Calculated properties

At the DFT-r2SCAN level, Ni2Pt2Fe in C2/m shows an a-axis length of 4.637 Å, a cell length b of 2.679 Å, a unit cell dimension c of 10.63 Å, a density of 14.32 g cm⁻³, an average nearest-neighbor distance of 2.518 Å and an average bond length from Fe to its 12 closest atoms of 2.555 Å.

At the DFT-PBEsol level, PtPd5V2 in I4/mmm (remark: not the ground state) shows a net spin moment of 0.3 μB/atom.

According to DFT-HSE06, cubic CdSe in F-43m has a volume of 29 Å^3/atom. In experiments on CdSe (P63mc), the volume is 28.05 Å³/atom (diffraction).

According to DFT-HSE06, CdPbSSe in P3m1 (in the unit cell of PbHgSSe) has a calculated bandgap of 2.0 eV.

At the DFT-PBEsol level, ZnCaGe in F-43m shows an E_f of -0.4 eV per atom.

At the DFT-r2SCAN level, Fr2AsCl5 in I4mm (biaxially strained by +1.5% in the (001) plane, cell otherwise fixed) shows an average nearest-neighbor distance of 2.735 Å, a shortest center-to-vertex distance in the Cl coordination polyhedron of 2.211 Å and a longest Cl bond length in the first coordination shell of 2.509 Å.

At the DFT-PBEsol level, Au2BaO2 in I4_1/amd shows a lowest optical-branch frequency at the BZ center (negative for an imaginary mode) of 26.09 cm^-1.

At the DFT-PBEsol level, SnAl2O5 in Cmcm shows an E_f of -2.5 eV per atom.